Calculated properties

ScAu5 [F-43m], on the lattice of YAu5; AM05+U; calculated band gap 0.00 eV
Heusler ZrPd<sub>2</sub>Al, +2% biaxial strain in the (001) plane; HSE06; calculated band gap 0.00 eV [experiment: unstrained ZrPd2Al (Heusler, Fm-3m): band gap 0 eV (a metal, no gap)]
BiCuSeTe [R-3m]; LDA; calculated band gap 0.27 eV
NbVCo<sub>2</sub>Sb<sub>2</sub> [P-4m2]; optB86b-vdW+SOC; calculated band gap 0.00 eV
TiSnO<sub>4</sub> [I-4m2]; PBEsol; calculated band gap 2.42 eV
Sn3Pt2S8Se2 [P3m1], -1.5% uniaxial strain along [11-20]; HSE06+D3(BJ); calculated band gap 0.94 eV
Li<sub>3</sub>VO<sub>4</sub> (trilithium vanadate) [P-43m]; DSH; calculated band gap 7.66 eV [experiment: Li3VO4 (Pmn21): optical gap 3.87 eV (single crystal, UV-visible transmission edge)]
GaAlBAs<sub>3</sub> [P3m1], +3% biaxial strain in the (0001) plane, other dimensions held; HSE06; calculated band gap 0.76 eV
ZrTaSi [I4/mmm]; r2SCAN+D3(BJ)-ATM; calculated band gap 0.00 eV
ordered PbSe<sub>0.5</sub>Te<sub>0.5</sub> [R-3m]; LDA; calculated band gap 0.45 eV [experiment: PbSe0.5Te0.5 (alloy, Fm-3m): band gap 0.3 eV (300 K, optical gap)]
Sr<sub>2</sub>Au<sub>2</sub>Zn<sub>3</sub>Si<sub>3</sub> [C2]; HSE12+SOC; calculated band gap 0.00 eV
Fe<sub>3</sub>Ga [Immm], -1% uniaxial strain along [010]; TM; calculated band gap 0.00 eV
MgZn<sub>5</sub>Se<sub>4</sub>Te<sub>2</sub> [P31m]; GLLB-SC; calculated band gap 2.35 eV
ordered Si<sub>0.5</sub>Ge<sub>0.5</sub> [P-6m2], at 1.5 GPa; HSE06; calculated band gap 0.94 eV [experiment: Si0.5Ge0.5 (alloy, amorphous): optical gap 1.43 eV (film, hydrogenated a-Si,Ge:H, about 50 at.% Ge, magnetron sputtered, Tauc plot)]
Cd<sub>2</sub>LaZn<sub>3</sub> [P6/mmm]; M06-SX; calculated band gap 0.00 eV
MnCo<sub>2</sub> [Fd-3m]; HSE06; calculated band gap 0.00 eV